compound	symmetry	functional	result	expt.
YC	No. 62	r²SCAN	net magnetization 0.00 μB/atom	-
Sc2PCl2	No. 166	r2SCAN+rVV10	ρ_calc 3.02 g/cm3; energy above the convex hull of competing phases -53 meV atom⁻¹; cohesive energy per atom 5.08 eV/atom; total density of states (TDOS) at E_F 0.28 per eV per atom	-
BaAl2TeI6	No. 1	r2SCAN+rVV10	ρ_calc 4.29 g/cm3; energy above the convex hull of competing phases 28 meV atom⁻¹; cohesive energy per atom 3.20 eV/atom	-
Ba2TaSbO6	No. 146	r²SCAN	electron density-of-states effective mass 1.31 m_0; lightest principal electron mass 1.08 m_0; electron effective mass in the heaviest direction 1.56 m_0; energy separation to the next conduction band at the CBM 0.35 eV; m*_DOS,h 0.77 m_0; minimum eigenvalue of the hole effective-mass tensor 0.71 m_0	-
InNbS2	No. 187	r²SCAN	electrical resistivity due to phonon scattering at room temperature in the direction of highest conductivity, calculated with r²SCAN 66.87 micro-ohm cm; ratio of the largest to the smallest principal resistivity calculated with r2SCAN 1.09; phonon contribution to the resistivity at 77 K (Ziman formula, r2SCAN meta-GGA) 13.96 micro-ohm cm; r2SCAN phonon-limited TCR at room temperature 0.36 % per K; Drude relaxation time at room temperature (r2SCAN) 7.0 fs; ħω_p (r²SCAN) 3.14 eV	-
A15 Nb3Pb	No. 223	GGA-PBEsol	ξ_clean 2 nm; λ_ep⟨(ħω)²⟩ 557 meV²; relative spread of the superconducting gap Δ_k across the Fermi surface 31 %; λ_L (clean limit) 105 nm; electron-phonon-coupling-weighted log-average phonon energy 10.4 meV	-
AgTaO3	No. 167	r2SCAN+rVV10	volume per atom 12.0 Å³ per atom	AgTaO3 (R3c): volume 12.10 Å³/atom (diffraction)
Li6NBr2F	No. 225	r2SCAN+D4	formation energy per atom -1.45 eV/atom	-
ThNiIn	No. 189	phonons alone in r2SCAN, at 300 K	electron λ_mfp (300 K, r2SCAN) 5.2 nm	-
ScRh3H3	No. 160	r²SCAN	volume per atom 10.0 Å³ per atom	-
SrNb2O6	No. 26	r²SCAN	volume per atom 13.8 Å³ per atom	SrNb2O6 (P21/c): volume 13.18 Å³/atom (diffraction)
Sc2TlC	No. 160	GGA-PBEsol	electron-phonon-coupling-weighted log-average phonon energy 13.8 meV; λ_L (clean limit) 68 nm; ξ_clean 786 nm; λ_ep⟨(ħω)²⟩ 309 meV²	-
BaZn(BO3)F	No. 174	r²SCAN	low-frequency dielectric constant 9.8	-
Li4PdPt	No. 191	r2SCAN, for the best-conducting or the mean polarisation	energy of the lowest-lying plasmon mode for the most conducting or the mean polarization 7.41 eV	-
Pb3TiO6	P4bm	r2SCAN with spin-orbit coupling	spin splitting at the top of the valence band with the r2SCAN meta-GGA 6 meV; r2SCAN spin splitting at the conduction band minimum 0.000 meV; r2SCAN Rashba coefficient α_R at the CBM 0.00 eV Å; r2SCAN VBM valley splitting 0.000 meV	-
CeMoBO6	No. 14	r2SCAN+U	ρ_calc 4.98 g/cm3; energy above the convex hull of competing phases 5 meV atom⁻¹	-